Simulation summary

Crystal	Space group	System	Functional	Remark	Result	measured
Ca₂Au₉Zn₃	C222	-	r2SCAN	-	formation energy per atom -0.48 eV/atom	-
zircon-type ScVO₄	-	-	r2SCAN	without LO-TO splitting	highest Γ-point phonon frequency 938 cm⁻¹	highest zone-centre phonon 914.2 cm⁻¹ (powder, Raman)
BaY₄Si₅O₁₇	P2₁/m	(011) slab	r2SCAN	-	E_surf 1.32 J/m2	-
La₂Mo₃O₁₂	C2/c	(010) slab	r2SCAN+U	-	H adsorption energy at an anion site -0.22 eV	-